Computed values

Mn3Fe3Ga2 (C2/m, No. 12), +1.6% biaxial strain parallel to (010) | optB86b-vdW | magnetic moment per atom: 1.2 Bohr magnetons per atom
BaPd2CTe (P4mm, No. 99) | PET-MAD-S 1.6 (machine-learned potential) | cell volume per atom: 21 Å3/atom
LaTaO4 (P2/c), -1% uniaxial strain along [001] | PBEsol (remark: without LO-TO splitting) | highest-frequency Γ mode without LO–TO splitting: 778 cm-1 [expt.: unstrained LaTaO4 (P21/c): highest zone-centre phonon 832 cm⁻¹ (polycrystal, 97.5% dense, infrared reflectivity fit)]
Na4SSe (P4/mmm), +2% biaxial strain in the (001) plane, other dimensions held | GW (G₀W₀@PBE) | calculated band-gap energy: 3.8 eV
ordered Sn0.5Ge0.5 (I-4m2, No. 119), +0.5% biaxial strain parallel to (110) | PBE | DOS near EF (about ±0.2 eV): 0.459 states/eV per atom | mean magnitude of the group velocity on the Fermi surface: 12.05 10⁵ m/s | E(ε) − E(0): 0.366 meV per atom | mean biaxial stress (tension positive): 0.546 GPa
ZrPtS4 (C2/m, No. 12), -0.8% uniaxial deformation along [001] | PET-OMAD-S+D3(BJ) (machine-learned potential) | cell volume per atom: 19 Å3/atom
MnCo3Pt2Pd2 (Pmmm, No. 47) | LDA | magnetic moment per atom: 0.9 Bohr magnetons per atom
face-centered cubic Ti | PBEsol | cell volume per atom: 17 Å3/atom [expt.: Ti (P63/mmc): volume 17.66 Å³/atom (diffraction)]
ordered GaSe0.5S0.5, 2D form | PBE (remark: doubtful) | E_vac − E_CBM: 3.9 eV
Rb2N2O3Se2S (Pm) | PBEsol (remark: doubtful) | harmonic mean of the directional hole effective masses: 2.948 m0
InGa2AlO6 (R3, No. 146), +2% uniaxial deformation along [0001] | MACE-MPA-0 (machine-learned potential) | cell volume per atom: 10 Å3/atom
SrO, sheet | PBE | harmonic mean of the directional hole effective masses: 0.595 m0